- trigonal WMoS₃Te (P3m1): r²SCAN calculated energy gap 0.25 eV
- PbSe, 2D form: LDA E_vac − E_VBM 4.60 eV
- tetragonal ordered Ge₀.₅Si₀.₅C (P4̄m2): LDA electron band mass 0.30 m_e
- monoclinic Pb₃Sn₂S₄Se (Cm): MACE-MPA-0 (machine-learned potential) (remark: without LO-TO splitting) highest phonon wavenumber at q = 0 (without LO–TO splitting) 238 1/cm
- trigonal W₂Mo₂Se₃Te₅ (P3m1), uniaxial [0001] strain of -1%: LDA (remark: doubtful) harmonic mean of the directional hole effective masses 0.723 m_e
- monoclinic ScB₂N₃ (C2/m): LDA atomic volume 10.7 Å³ per atom
- rhombohedral WSTe (R3m), at a pressure of 2 GPa: PBE+D3(BJ) atomic volume 19.6 Å³ per atom
- TiHfCN (P4/mmm), +1% biaxial strain in the (001) plane: GGA-PBE lattice parameter a 3.214 Å, cell length c 4.393 Å, density ρ 9.235 g/cm^3, average nearest-neighbor distance ⟨dNN⟩ 2.196 Å, smallest first-neighbour distance of hafnium 2.196 Å, longest Hf bond length in the first coordination shell 2.273 Å
- Ga3AlO6 (Cm), +1.6% uniaxial strain along [010]: WC electron band mass 0.25 m_e
- Ga4AlAs5 (Cm), on the lattice of Ga4AlP5: HSE06@PBE calculated energy gap 1.88 eV; vs observed: Al0.2Ga0.8As (alloy, F-43m): band gap 1.7 eV (film, host layers of quantum well solar cell)
- cubic perovskite YAlO₃: r²SCAN atomic volume 10.0 Å³ per atom; vs observed: YAlO3 (P63/mmc): volume 12.34 Å³/atom (diffraction)
- KYTi2O6 (P4/mmm): TPSS calculated smallest valence-to-conduction band gap at the same k-point 2.179 eV
- Bi₃SbTe₆, 2D form: HSE06@PBE calculated energy gap 1.30 eV
- tetragonal Sr₂TiPbO₆ (P4/mmm), at a pressure of 2.5 GPa: GGA-PBEsol lattice parameter a 5.693 Å, cell length c 4.062 Å, density ρ 6.638 g/cm^3, average nearest-neighbor distance ⟨dNN⟩ 2.138 Å, smallest first-neighbour distance of lead 2.031 Å, longest Pb bond length in the first coordination shell 2.106 Å
- monoclinic ordered Ge₀.₂₅Si₀.₇₅O₂ (C2/m), (100) in-plane biaxial strain of +3%: PBE+D3(BJ) electron band mass 0.37 m_e
- orthorhombic Ag₃Cu₃SnBi (Pmm2): GGA-PBE ΔHf 0.11 eV per atom
- tetragonal NaMgSb (P4/nmm), with the lattice vectors of NaMgBi: GGA-PBEsol c33 42.39 GPa, c44 12.33 GPa, Hill-averaged Poisson ratio 0.240, polycrystalline P-wave velocity 3.580 km/s, polycrystalline shear wave velocity 2.094 km/s, Debye characteristic temperature from elastic data 226.3 K
- monoclinic Ga₂AlAs₂Sb (Cm): GGA-PBE lattice parameter a 13.82 Å, lattice parameter b 4.175 Å, cell length c 5.887 Å, density ρ 4.731 g/cm^3, average nearest-neighbor distance ⟨dNN⟩ 2.516 Å, conventional unit-cell parameter β 115.1 degrees
- TlAuBi2 (P4/mmm): rSCAN calculated energy gap 0.00 eV
- monoclinic Ta₂WMoS₈ (Cm): r²SCAN+D3(BJ) lattice parameter a 25.07 Å, lattice parameter b 3.252 Å, cell length c 5.643 Å, density ρ 6.652 g/cm^3, average nearest-neighbor distance ⟨dNN⟩ 2.420 Å, conventional unit-cell parameter β 102.9 degrees
- TaMoP2Cl2 (P-6m2): vdW-DF atomic volume 19.6 Å³ per atom
- wurtzite LiCl: GGA-PBE calculated energy gap 5.93 eV; vs observed: LiCl (rock salt, Fm-3m): band gap 9.4 eV (mostly low-temperature values)
- trigonal CrTiNbN₃ (P3̄m1), P3̄m1 ordering, 33% unlike pairs: PET-OMat-S (machine-learned potential) ΔHf -1.06 eV per atom
- trigonal In₂Al₃BN₆ (P3m1): MACE-MPA-0 (machine-learned potential) ΔHf -0.58 eV per atom